ZnSn₅O₆ in Cm, #8 | MACE-MPA-0+D3(BJ) (machine-learned potential) | bulk elastic modulus: 46 GPa
titanium nitride | SevenNet-0 (machine-learned potential) | bulk elastic modulus: 296 GPa; vs measured: bulk modulus = 325 GPa (cubic)
TiSi3Ge4 in P-43m | GFN1-xTB (tight binding) | bulk elastic modulus: 67 GPa
LiRhAl₂ in Fm3̄m, #225, on the lattice of LiRhGa2 | PET-OMAD-S (machine-learned potential) | bulk elastic modulus: 115 GPa
tungsten tetraboride in Immm, #71 | PBEsol | bulk elastic modulus: 302 GPa; vs measured: WB4 (hexagonal hP10, P63/mmc): bulk modulus = 262.5 GPa (single crystal, 295 K, single-crystal X-ray diffraction under pressure to 54 GPa)
Sr₂TiNbO₆ in P4/mmm, #123 | MACE-MPA-0 (machine-learned potential) | bulk elastic modulus: 168 GPa
Sr2ZrSnO6 in Amm2 | rigid-ion Morse (force field) | bulk elastic modulus: 168 GPa
ScInN2 in P4/mmm | PET-MAD-S 1.6 (machine-learned potential) | bulk elastic modulus: 196 GPa
diamond cubic Si in Fd-3m | modified Tersoff (force field) | bulk elastic modulus: 101 GPa; vs measured: bulk modulus = 97.88 GPa (diamond)
CuVO₂S in P4/mmm, #123 | MACE-MPA-0 (machine-learned potential) | bulk elastic modulus: 112 GPa
Sc₄Al₃N₇ in C2/m, #12 | PET-OMat-S (machine-learned potential) | bulk elastic modulus: 206 GPa
B2 MgLa | WC | bulk elastic modulus: 37 GPa
TiYTa₂O₈ in C2, #5 | MACE-MPA-0 (machine-learned potential) | bulk elastic modulus: 89 GPa
B2 TiRu in Pm3̄m, #221 | PET-OMat-S (machine-learned potential) | bulk elastic modulus: 206 GPa
Cu2AlGaO4 in P-3m1 | PBEsol | bulk elastic modulus: 174 GPa
Zr₃NbO₈ in Pmm2, #25 | SevenNet-0 (machine-learned potential) | bulk elastic modulus: 141 GPa